* LaYS3 (P3m1): DFT (PBE) heat of formation -2.1 eV atom⁻¹
* tetragonal ordered MgS0.5Se0.5 (P-4m2): DFT (PBE) volume 25 Å³ per atom
* tungsten sulfoselenide (WSeS), nanosheet, +2.25% uniaxial strain along a shortest lattice vector, other dimensions held: HSE06@PBE calculated electronic band gap 2.0 eV
* cubic TaCoW2 (F-43m), +3% biaxial strain in the (001) plane: r2SCAN+rVV10 (remark: not the ground state) DOS near EF (about ±0.2 eV) 0.377 states/eV per atom, ⟨vF⟩ 3.592 10⁵ m/s, spin polarisation near the Fermi level 20.33 %, max. atomic spin moment ms 1.677 μB
* Pb2SeTe (R-3m): DFT (LDA) (remark: doubtful: it includes the strain energy of another functional's geometry) heat of formation -0.4 eV atom⁻¹
* GeSiO4 (C2), +2.4% biaxial strain in the (001) plane, other dimensions held: DFT (PBEsol) (remark: doubtful) hole eff. mass (directional harmonic avg.) 3.550 m_0
* rock-salt titanium nitride (Fm-3m): rSCAN volume 9 Å³ per atom [observed: volume 9.49 Å³/atom (diffraction)]
* rhombohedral bismuth(III) oxide (Bi2O3) (R-3c), on the lattice of Tl2O3: SevenNet-0 (machine-learned potential) (remark: without LO-TO splitting) highest-frequency Γ mode without LO–TO splitting 572 cm⁻¹
* rhombohedral BAlP2 (R3m): DFT (PBE) volume 16 Å³ per atom
* trigonal Co2NiSi6 (P-3m1): DFT (PBEsol) DOS near EF (about ±0.2 eV) 0.229 states/eV per atom
* trigonal Mg3Zn2CdS3Se3 (P31m): PBEsol+U hole eff. mass (directional harmonic avg.) 0.365 m_0
* PtAsF, nanosheet: DFT (LDA) (remark: doubtful) ionization energy 6.4 eV
* trigonal CrNiTe2 (P-3m1), +3% uniaxial strain along [11-20], other dimensions held: DFT (PBE) total magnetic moment per atom 0.7 μ_B/atom
* cubic BaF2 (Fm-3m): DFT (PBE) Poisson's ratio (Hill) 0.308, longitudinal wave velocity of the polycrystalline aggregate 4.258 km/s, vt (polycrystal) 2.244 km/s, Debye characteristic temperature from elastic data 272.7 K [observed: Poisson's ratio 0.309 (298 K, adiabatic, Hill average of single-crystal elastic constants, ultrasonic), longitudinal speed of sound 4.35 km/s (fluorite, polycrystal), transverse speed of sound 2.284 km/s (fluorite, 298 K, Hill average, pulse superposition), Debye temperature 286 K (fluorite, low-temperature limit)]
* rock-salt niobium monocarbide: MACE-MPA-0 (machine-learned potential) longitudinal wave velocity of the polycrystalline aggregate 8.639 km/s, vt (polycrystal) 4.806 km/s, Debye characteristic temperature from elastic data 707.9 K [observed: Debye temperature 637 K (NaCl type, 298 K, diffraction, X-ray Debye-Waller factors)]
* tetragonal rutile tin dioxide: DFT (r2SCAN) volume 12 Å³ per atom [observed: volume 11.92 Å³/atom (diffraction)]
* orthorhombic CaBaZr2O6 (Amm2): rigid-ion Morse (force field) shear modulus (VRH average) 93.95 GPa, VRH Young's modulus 233.2 GPa, total energy with respect to the P4/mmm structure -9.03 meV/atom, Poisson's ratio (Hill) 0.241, longitudinal wave velocity of the polycrystalline aggregate 7.201 km/s, vt (polycrystal) 4.205 km/s
* NbRu (Pm-3m), on the lattice of HfRu: DFT (PBE) mean NN distance 2.808 Å, average nearest-neighbor distance at the 8-coordinate Nb site 2.808 Å
* trigonal ordered Cd0.5Zn0.5Se (P3m1): DFT (LDA) volume 24 Å³ per atom
* In6Al2N7As (Cm), +1.12% shear strain between [001] and [010]: PBE+D4 DOS near EF (about ±0.4 eV) 0.059 states/eV per atom
* monoclinic YGa2AlN4 (P2/m): r2SCAN+rVV10 calculated min. direct gap 1.730 eV
* MgZn3O4 (P3m1): PBE+D4 calculated min. direct gap 1.123 eV [observed: MgZn3O4 (alloy, P63mc): band gap 3.83 eV (film, optical absorption)]
* trigonal WTiS3Te (P3m1): DFT (PBEsol) (remark: doubtful: it includes the strain energy of another functional's geometry) heat of formation -0.8 eV atom⁻¹
* trigonal Ga2AlSb3 (P3m1), P3m1 order with 33% unlike pairs: LAK (remark: doubtful: it includes the strain energy of another functional's geometry) heat of formation -0.3 eV atom⁻¹